crystal  symmetry  case  theory  remark  atomic volume [Å^3/atom]  experiment
orthorhombic Sc₅AlN₆  Pmmm  -  vdW-DF3-opt1  -  11  -
trigonal ordered Ba₀.₅Sr₀.₅  P3̄m1  -  HSE03+SOC  -  62  -
Nb5W  Cmmm  -  PBEsol  -  17  -
tetragonal Sr₂EuCaMg₂  I4/mmm  -  PBEsol  not the ground state  37  -
BaRh3B2  P6/mmm  +2% biaxial strain in the (0001) plane  HSE06  -  14  -
tetragonal NiCu₂Al  P4/mmm  -  r2SCAN  -  12  -
InGa5P6  R3  -  PBEsol+D3(BJ)  -  20  -
monoclinic ordered CsCuTe₀.₇₅Se₀.₂₅  Cm  -  r2SCAN  -  41  -
B1 ZnO  -  +0.75% [001] uniaxial strain  r2SCAN  -  10  unstrained ZnO (P63mc): volume = 11.80 Å³/atom (diffraction)
tetragonal RhCu  I4₁/amd  -  SevenNet-l3i5 (machine-learned potential)  -  13  -
tetragonal ordered Mg₀.₅Cd₀.₅SiAs₂  I4̄  +1.2% [110] uniaxial strain  r2SCAN  -  24  -
trigonal BaSi₂  P3̄m1  (112̄0) biaxial strain, ε = -0.75%  MACE-MPA-0 (machine-learned potential)  -  25  unstrained BaSi2 (P-3m1): volume = 25.20 Å³/atom (diffraction)